First-principles data

monoclinic TiPt2S2Se4 (Cm) (+4.5% shear, axes [100] and [010]) was studied in r²SCAN50, where its calculated smallest valence-to-conduction band gap at the same k-point equals 3.472 eV. Within r²SCAN+D3(BJ), Zr5S4Se6 (P3m1) is found to have a ΔEf of -1.69 eV per atom. Mg3S2Se (Imm2) was studied in r2SCAN meta-GGA, where its volume equals 23.7 Å³ per atom. monoclinic Cs6RbKAu4P4 (Cm) was studied in DFT-LDA (remark: doubtful: it includes the strain energy of another functional's geometry), where its ΔEf equals -0.50 eV per atom. Within AM05, fcc Pd (+1.5% (111) biaxial strain) is found to have a volume of 14.7 Å³ per atom. Experiment gives unstrained Pd (Fm-3m) a volume of 14.75 Å³/atom (diffraction). Within DFT (PBEsol), trigonal ZrMoSi2C4 (P3m1) (P3m1 atomic arrangement with 30% mixed pairs) (remark: doubtful: the average over energy may be far from the value at the Fermi level itself, and can even change the other way) is found to have a N(E) within ~0.4 eV of EF of 0.356 states/eV per atom. orthorhombic Ba3N (Cmme) was studied in DFT-LDA (remark: doubtful: it includes the strain energy of another functional's geometry), where its ΔEf equals -0.36 eV per atom. Within r2SCAN meta-GGA, rhombohedral BaBi2Sc2O7 (R32) is found to have a calculated bandgap of 3.95 eV. Fe3Mo (Pm-3n) (on the lattice of CrFe3) was studied in DFT (PBEsol), where its N(E) within ~0.2 eV of EF equals 0.792 states/eV per atom, its degree of spin polarisation around EF equals -34.00 %, its G_Hill equals 108.2 GPa, its VRH Young's modulus equals 293.3 GPa, its c11 equals 617.4 GPa and its c12 equals 195.4 GPa. rhombohedral GaAl3As4 (R3m) (-2% (0001) biaxial strain) was studied in HSEsol, where its calculated smallest valence-to-conduction band gap at the same k-point equals 2.227 eV. In the lab, unstrained Ga0.25Al0.75As (alloy, F-43m) shows a smallest direct gap of 2.42 eV (300 K, Schottky barrier photoresponse). tetragonal Hf2PdAs4 (P-4m2) was studied in HSE06 hybrid DFT (remark: doubtful: it includes the strain energy of another functional's geometry), where its ΔEf equals -0.83 eV per atom. Within HSE06 hybrid DFT, rhombohedral LuSiO (R-3m) is found to have a Debye temperature derived from elastic moduli of 408.4 K.